[MVS] platinic oxide (space group No. 205): hole mass (harmonic mean over directions) = 2.532 m_e, median energy of the optical transitions = 4.762 eV
[PET-OMat-S (machine-learned potential)] Co2AgNi5 (space group P2), +1.5% biaxial strain in the (001) plane: volume = 11.9 Å³/atom
[DFT-r2SCAN] BaPb4Se5 (space group No. 71): volume = 30.9 Å³/atom
[DFT-r2SCAN] Sc4AlSeS2 (space group No. 10): density = 3.730 g/cm³, mean distance to the nearest neighbour = 2.646 Å, lattice constant a = 6.667 Å, lattice constant b = 3.676 Å, lattice constant c = 6.695 Å, β of the conventional cell = 108.3 °
[r2SCAN+D3(BJ)-ATM] C10H6Te2 (space group No. 2): volume = 12.8 Å³/atom; vs experiment: volume 13.11 Å³/atom (298 K, diffraction)
[LAK] ScCu4As2 (space group No. 136) (remark: doubtful: it includes the strain energy of another functional's geometry): energy of formation = -0.35 eV/atom
[PET-OMAD-S (machine-learned potential)] α-trilithium nitride: energy relative to the Pm-3m structure = -12.18 meV/atom
[r2SCAN+rVV10] GeWSSe3 (space group Pm): density = 6.522 g/cm³, mean distance to the nearest neighbour = 2.415 Å, lattice constant a = 5.888 Å, lattice constant b = 3.488 Å, lattice constant c = 6.517 Å, β of the conventional cell = 91.53 °
[MACE-MPA-0 (machine-learned potential)] VCrPt6 (space group No. 123): volume = 15.1 Å³/atom
[r2SCAN+rVV10] TiMoReSe6 (space group No. 8), (010) plane strained biaxially by -1.2%: longest distance from Re to its first shell of neighbours = 2.516 Å, strain normal to the (010) plane = 0.437 %
[r2SCAN+D3(BJ)] HfPt2Se4Te2 (space group No. 8), (001) plane strained biaxially by +1%: volume = 24.6 Å³/atom
[GW (G₀W₀@r2SCAN)] Na4CdAs2 (space group No. 166), (0001) plane strained biaxially by +2.4%: calculated smallest direct gap = 1.579 eV
[r2SCAN+D3(BJ)] carbon dioxide (space group No. 15), 6 GPa: lattice constant a = 5.537 Å, lattice constant b = 5.605 Å, density = 2.165 g/cm³, mean distance to the nearest neighbour = 1.157 Å, shortest distance from C to its first shell of neighbours = 1.157 Å, longest distance from C to its first shell of neighbours = 1.157 Å; vs experiment: CO2 (solid, Pa-3) at ambient pressure: density 1564 kg/m³ (194.75 K, solid at sublimation point)
[DFT-r2SCAN] Ag2CuSiSe4 (space group No. 121): energy of formation = -0.28 eV/atom
[DFT-r2SCAN] cubic inverse perovskite Ca3GeO: median energy of the optical transitions = 2.334 eV
[DFT-r2SCAN] CsCl-type strontium monoxide: mean electron mass = 0.51 m_e; vs experiment: SrO (Fm-3m): electron mass 0.77 m_e (polaron, Hall mobility)